{"formula": "YScAl2O6", "sg": "P21/m", "xc": "r2SCAN", "hole self-trapping energy [eV]": 0.46, "energy of the self-trapped hole level above the valence band maximum [eV]": 1.73}
{"formula": "Sm3Y2Pd2Sb", "sg": "Fmm2", "xc": "r2SCAN", "mass per unit volume [g/cm3]": 7.55, "formation energy ΔEcp relative to the most competing phases [meV atom⁻¹]": 26, "density of states at the Fermi level [per eV per atom]": 0.91}
{"formula": "Rb2SeCl6", "sg": "Fm-3m", "observed": "density = 3.07 g/cm³ (cubic I1_1)", "xc": "r²SCAN+rVV10", "mass per unit volume [g/cm3]": 3.15, "formation energy ΔEcp relative to the most competing phases [meV atom⁻¹]": -103, "crystal binding energy relative to isolated atoms [eV per atom]": 2.77}
{"formula": "barium magnesium carbonate", "sg": "R-3c", "observed": "formation enthalpy = -2351 kJ/mol (298.15 K, temperature dependence of the solubility product)", "xc": "HSE06+D3", "formation enthalpy [eV per atom]": -2.31}
{"formula": "CsCaAs(201) surface", "sg": "Pnma", "xc": "r²SCAN+rVV10", "E_surf [J/m^2]": 0.48}
{"formula": "La2ThGe2", "sg": "P4/mbm", "xc": "r2SCAN", "formation enthalpy [eV per atom]": -0.81}
{"formula": "NdNiC2", "sg": "Amm2", "xc": "r2SCAN", "volume per atom [A^3/atom]": 13.2}
{"formula": "Ba2ZnTeO6", "sg": "Fm-3m", "observed": "Ba2ZnTeO6 (12-layer polytype, R-3m): band gap = 3.52 eV (powder, UV-visible absorption)", "xc": "r²SCAN+rVV10", "calculated bandgap [eV]": 1.63}
{"formula": "LaRhSi", "sg": "P2_13", "xc": "r2SCAN", "volume per atom [A^3/atom]": 21.8}
{"formula": "Th2Rh2Pb", "sg": "P4/mbm", "xc": "r2SCAN", "magnetization M [Bohr magnetons per atom]": 0.00}
{"formula": "Ni7B2", "sg": "C2/c", "xc": "r2SCAN", "mass per unit volume [g/cm3]": 8.54, "formation energy ΔEcp relative to the most competing phases [meV atom⁻¹]": 36, "crystal binding energy relative to isolated atoms [eV per atom]": 5.15, "density of states at the Fermi level [per eV per atom]": 0.76}
{"formula": "cobalt monophosphide", "sg": "Pnma", "xc": "r2SCAN", "calculated bandgap [eV]": 0.00}
{"formula": "La2ThN3(01-11) surface", "sg": "P-3m1", "xc": "PBE", "E_surf [J/m^2]": 0.98}
{"formula": "zinc phosphorus triselenide(0001) surface", "sg": "R-3", "case": "against: water", "xc": "band alignment (HSE06, as a correction to r²SCAN+rVV10)", "CBM energy above the H⁺/H₂ level at pH 7 (HSE06) [eV]": 0.34, "VBM offset below the O₂/H₂O redox level at pH 7 (HSE06) [eV]": 0.80, "lower of the HER and OER driving forces at pH 7 for the most stable facet (HSE06) [eV]": 0.34}
{"formula": "Si: silicon with 1 As added and 3 Si removed, in charge state −1, structure 2e1715", "xc": "PBEsol", "E − E_initial [eV]": -0.75}
{"formula": "AlGaIn2As4 on AlGaAsSb at +0% strain, cation first", "xc": "PBE", "remark": "positive if it keeps its carrier in the second material", "VBO [eV]": 0.253, "CB offset [eV]": -0.276}